DFT results

| Crystal | Symmetry | Case | Functional | Remark | Atomic volume [Å^3/atom] | experimental value |
|---|---|---|---|---|---|---|
| In2PAs | P-4m2 | +1.5% biaxial strain in the (001) plane | DFT (PBE) | - | 28 | - |
| B1 AlAs | - | - | PBE+D3(BJ) | - | 18 | AlAs (F-43m): volume = 22.67 Å³/atom (diffraction) |
| BiF3 | Pnma | - | DFT-LDA | - | 13 | BiF3 (Fm-3m): volume = 12.09 Å³/atom (295 K, diffraction) |
| MgNiFe4O8 | R3m | at 6 GPa | DFT (PBE) | - | 10 | - |
| Ba3Ti2ZrO9 | Cmmm | - | MACE-MPA-0 (machine-learned potential) | - | 14 | - |
| Sr2RhO4 | I4/mmm, no. 139 | - | CHGNet 0.3.0 (machine-learned potential) | - | 14 | - |
| WTaSeTe3 | Pm, no. 6 | - | PBE+D3(BJ) | - | 24 | - |
| InGa3N2As2 | Pm, no. 6 | P = 12 GPa | DFT (PBE) | - | 17 | - |
| CdSnO3 | R32, no. 155 | P = 5 GPa | DFT (PBE) | - | 13 | - |
| GeSb2Se2Te2 | I-4m2 | - | DFT (PBE) | - | 30 | - |
| PbRu2SnO6 | P4/mmm, no. 123 | - | DFT-LDA | doubtful | 12 | - |
| SrBaHf2O6 | Fm-3m | - | MACE-MPA-0 (machine-learned potential) | - | 15 | - |
| BaSrTi2O6 | P4/mmm, no. 123 | - | r2SCAN meta-GGA | - | 12 | - |
| rock-salt ZrC | - | +4.5% [001] uniaxial strain | PET-MAD-S 1.6 (machine-learned potential) | - | 14 | unstrained ZrC (Fm-3m): volume = 12.98 Å³/atom (298 K, diffraction) |
| gamma-CuBr | F-43m | - | DFT (PBE) | - | 23 | volume = 23.03 Å³/atom (diffraction) |
| MgSn2Cd2S5 | Imm2, no. 44 | biaxial ε∥ = +1.6%, (010) plane | DFT-LDA | - | 21 | - |
| Ba2SrTi3O9 | Cmmm, no. 65 | -0.8% [100] uniaxial strain | rigid-ion Morse (force field) | - | 13 | - |
| RuIn3 | P42/mnm, no. 136 | -1.5% [001] uniaxial strain | r2SCAN meta-GGA | - | 22 | - |
| Al5PAs3Sb | Imm2, no. 44 | biaxial ε∥ = -1.2%, (001) plane | PET-OMat-S (machine-learned potential) | - | 24 | - |
| PbSi4CGe4 | R3m | - | DFT (PBE) | - | 21 | - |
| CdZnO2 | P3m1, no. 156 | biaxial ε∥ = -0.5%, (0001) plane | SCAN | - | 14 | - |
| Cu | - | - | PET-OMat-S (machine-learned potential) | - | 12 | volume = 11.50 Å³/atom (diffraction) |
| chalcopyrite AgAlSe2 | I-42d | - | MACE-MPA-0 (machine-learned potential) | - | 25 | volume = 23.83 Å³/atom (diffraction) |
| TiPb2S4Se2 | P-3m1, no. 164 | - | PBE+D3(BJ) | - | 22 | - |
| wurtzite AlP | P63mc, no. 186 | P = 0.5 GPa | PBE+D3 | - | 20 | - |
| WMn | Pm-3m, no. 221 | - | MACE-MPA-0 (machine-learned potential) | - | 13 | - |
| calcite CaCO3 | R-3c | at 6 GPa | r2SCAN meta-GGA | - | 12 | CaCO3 (R-3c) at ambient pressure: volume = 12.27 Å³/atom (diffraction) |
| TiTaRu2 | Fm-3m | at 12 GPa | SevenNet-0 (machine-learned potential) | - | 15 | - |
| GeSi2C2Sn | Cm, no. 8 | - | DFT (PBEsol) | - | 15 | - |
| ScInAl2O6 | R3, no. 146 | biaxial ε∥ = +2%, (10-10) plane | DFT (PBEsol) | - | 10 | - |
| HfPbO4 | P-4m2 | at 5 GPa | MACE-MPA-0 (machine-learned potential) | - | 12 | - |
| NbTi3Si4 | Pm, no. 6 | - | PET-OMAD-S (machine-learned potential) | - | 15 | - |